Calculations on Li2CdSiS4 (space group Pc) with HSEsol yield a volume of 20 Å³/atom. Calculations on orthorhombic chlorogermane (space group Cmc21, #36) with r2SCAN+rVV10 yield an energy of formation of -0.2 eV/atom. With r2SCAN+rVV10, we obtain for orthorhombic chromium(II) orthosilicate (space group Fddd, #70) a largest atomic moment of 2.87 μB, a magnetisation of 0.00 T and a lead of parallel spins over the best other order of -233 meV per magnetic atom. With DFT-PBE, we obtain for hexagonal B3Re2 (space group P63/mmc, #194) a shear modulus of 254 GPa and a Young's modulus of 612 GPa. Calculations on tetragonal potassium pentafluoroaluminate (space group P4/mmm, #123) with DFT-PBE yield a computed least direct gap of 6.34 eV. Calculations on cubic Pt3Sb4Th3 (space group I-43d, #220) with r2SCAN+rVV10 yield an energy of formation of -1.3 eV/atom. Calculations on trigonal CIY2 (space group P-3m1, #164) with r2SCAN+rVV10 yield a net moment of 0.0 μB/atom. Calculations on tetragonal ClMnO3Sr2 (space group P4/nmm, #129) with r2SCAN+U yield a volume of 16 Å³/atom. When it is measured, the volume is 15.54 Å³/atom (diffraction). Calculations on hexagonal Pt2SbTe2 (space group P63/mmc, #194) with DFT (r2SCAN) yield a net moment of 0.0 μB/atom. With DFT (r2SCAN), we obtain for NaCuMnS2 (space group P4/nmm) a net moment of 0.0 μB/atom. Calculations on CsFeTe2 (space group I-4m2) with DFT (r2SCAN) yield an energy of formation of -0.6 eV/atom. Calculations on GdIr2Ga2 (space group P4/nmm) with DFT (r2SCAN) (remark: the magnetic order is undecided) yield a largest atomic moment of 7.08 μB, a magnetisation of 0.00 T, a size of the spin polarisation at Fermi level of 0.0 % and a lead of parallel spins over the best other order of -1 meV per magnetic atom. With r2SCAN+U, we obtain for yavapaiite (potassium iron(III) sulfate) a computed least direct gap of 2.41 eV. Calculations on NpRu2Si (space group Fm-3m) with DFT (r2SCAN) yield an energy of formation of -0.4 eV/atom. With r2SCAN+rVV10, we obtain for pyrite-type MnTe2 (space group Pa-3) a volume of 27 Å³/atom. In the lab, MnTe2 (Pa-3) shows a volume of 27.89 Å³/atom (diffraction). With hybrid DFT (HSE06), we obtain for monoclinic silver antimony sulfide (space group C2/c, #15) a computed band gap of 2.1 eV. In the lab, AgSbS2 (C2/c) shows a band gap of 1.7 eV (miargyrite). With r2SCAN+rVV10, we obtain for hexagonal beryllium oxide (space group P63/mmc, #194) a bulk modulus of 111 GPa. Experiment gives BeO (P63mc) a bulk modulus of 220.1 GPa (298 K, isothermal). With a test of r2SCAN's magnetic order (no splitting calculated), we obtain for monoclinic Ag3F4 (space group P21/c, #14) a mean altermagnetic splitting in HSE06 of 0.000 eV. With DFT-PBE, we obtain for TlAlSe2 (space group C2/c) a density of 5.35 g/cm³, an energy above competing phases of -78 meV/atom and a cohesive energy of 3.43 eV/atom. Calculations on tetragonal BaCdN12 (space group I-42m, #121) with DFT (r2SCAN) yield a computed band gap of 3.9 eV. With hybrid DFT (HSE06), we obtain for tetragonal ClF4K2Tl (space group P4/mmm, #123) a computed band gap of 2.2 eV. With DFT (r2SCAN), we obtain for GdAu2 (space group Pnma) an energy of formation of -0.8 eV/atom. With hybrid DFT (HSE06), we obtain for Li2BeGeO4 (space group P21/c) a computed band gap of 6.5 eV. With DD-RSH-CAM with spin-orbit coupling, we obtain for orthorhombic Ga2P4Sr3 (space group Pnnm, #58) a computed band gap of 1.3 eV.